Task: estimate the r2SCAN meta-GGA result for the In5P2AsSb2 (11-20) surface [R3m, No. 160] (4.4 Å thick film).
Answer: electron affinity χ 3.6 eV

Q: What does SevenNet-l3i5 (machine-learned potential) give for In5GaPAs5 [Cm, No. 8]?
A: The formation energy is -0.3 eV per atom.

Q: What does GGA-PBEsol give for the HfCoSi (110) surface [F-43m, No. 216] (4.0 Å thick film)?
A: The magnetic moment per atom is 0.0 μ_B/atom.

Task: estimate the WC result for the (111) facet of vacancy-ordered double perovskite rubidium hexachlorotitanate(IV) [Fm-3m, No. 225] (17.7 Å thick film).
Answer: ionization energy 6.5 eV

Q: What does PBEsol+D3(BJ) give for the (100) surface of SnSiO4 [Pmn21] (5.9 Å film)?
A: The ionization energy is 7.5 eV.

Task: estimate the SevenNet-l3i5 (machine-learned potential) result for a neutral nitrogen vacancy (V(N)) (next to 1 Al, 3 In and 2 Sc) in Sc2In3AlN6 [Pm, No. 6] (24-atom cell, chemical potentials of the pure elements).
Answer: E_form 1.9 eV

Task: estimate the GGA-PBEsol result for anti-CdI2-type dititanium monoxide.
Answer: unit-cell edge length a 2.953 Å, cell parameter along the c axis 4.728 Å, mass density 5.196 g cm⁻³, nearest-neighbor distance averaged over all atoms 2.111 Å and shortest interatomic distance d_min 2.111 Å
As measured, Ti2O (P-3m1) has a = 2.96 Å (anti-CdI2 type, 298 K) and a density of 5 g/cm³ (hexagonal, X-ray density).

Q: What does GGA-PBE give for RuIrW2O10 [Cm]?
A: The volume per atom is 13 Å3/atom.

Q: What does GGA-PBEsol give for the LaPtGe (110) surface [I41md, No. 109] (6.1 Å thick film)?
A: The electronic density of states near the Fermi level (within about 0.2 eV) is 0.719 states/eV per atom.

Task: estimate the MACE-MPA-0+D3(BJ) (machine-learned potential) result for a free-standing 2D crystal of Sn2S3Se [Cm, No. 8] (1 monolayer).
Answer: cleavage energy Ecl 0.4 J/m2

Q: What does vdW-DF-C09 give for the WRuO4 (010) surface [Cmmm, No. 65] (10.3 Å thick film) (remark: doubtful: it includes the strain energy of another functional's geometry)?
A: The surface energy γ is 1.5 J/m2.

Task: estimate the GGA-PBE result for a lead-for-lithium substitution (Pb(Li)) (site 2 of 2) in Li2ZrTeO6 [R3, No. 146] (x_Pb = 25%) (remark: doubtful).
Answer: theoretical largest spacing between adjacent energy levels near the Fermi level 1.208 eV
Experimentally, undoped Li2ZrTeO6 (R3) has a band gap of 4.06 eV.

Task: estimate the GGA-PBEsol result for the (11-20) facet of nickel trialuminide (NiAl3) [R-3m, No. 166] (7.2 Å thick film).
Answer: vacuum work function 4.0 eV

Task: estimate the GGA-PBEsol result for a neutral Ga-on-Sb antisite (site 1 of 5) in Ga3In2Sb5 [R3m] (30-atom cell, from the pure elements).
Answer: E_form 1.0 eV

Task: estimate the DFT-LDA result for bulk Janus 3R-molybdenum sulfoselenide.
Answer: MoS2–MoSe2 mixing energy (R3m endmembers as reference) 3.209 meV atom⁻¹

Task: estimate the HSEsol result for MoW3Se12 [P4].
Answer: theoretical Eg 0.6 eV